When trigonal F6Li2Pb [P321] is calculated with DFT-PBEsol, the volume is 12.1 Å³ per atom.
When Sc2S2Se [Immm] is calculated with DFT (r2SCAN), the volume is 22.9 Å³ per atom.
When trigonal Mo3S2Se6W [P3m1] is calculated with rev-vdW-DF2, the calculated smallest direct gap is 0.992 eV.
When Pb2LiCuS2F2 [P-4m2] (-3.6% biaxial strain in the (001) plane) is calculated with hybrid DFT (HSE06), the volume is 16.8 Å³ per atom.
We ran B3LYP on monoclinic AlInN4Sc2 [P2/m] and found that its calculated smallest direct gap is 3.157 eV.
We ran PET-OMat-S (machine-learned potential) on rhombohedral AgInPd2Sc4 [R-3m] (-0.5% biaxial strain in the (11-20) plane) and found that its volume is 19.7 Å³ per atom.
We ran TASK on Ag3Te6BrCl2 [P1] and found that its density of states within about 0.4 eV of the Fermi level is 0.202 states/eV per atom.
We ran hybrid DFT (HSE06) on monoclinic Al4AsBiPSb [Pm] (remark: doubtful: it includes the strain energy of another functional's geometry) and found that its formation energy is -0.34 eV per atom.
We ran HSE12s on trigonal MnTe4Ti [P-3m1] (+3% biaxial strain in the (0001) plane) and found that its net magnetic moment is 0.54 μB per atom.
Measurements on BP (F-43m) find a smallest direct gap of 4.25 eV (film, photo- and electroreflectance). We ran HSE06@PBE on c-BP and found that its calculated smallest direct gap is 4.314 eV.
When orthorhombic GeNi3S4 [Fmm2] is calculated with PET-OMat-S (machine-learned potential), the volume is 17.1 Å³ per atom.
We ran hybrid DFT (HSE06) on tetragonal MoSi2 [P4/mmm] and found that its calculated band gap is 0.00 eV.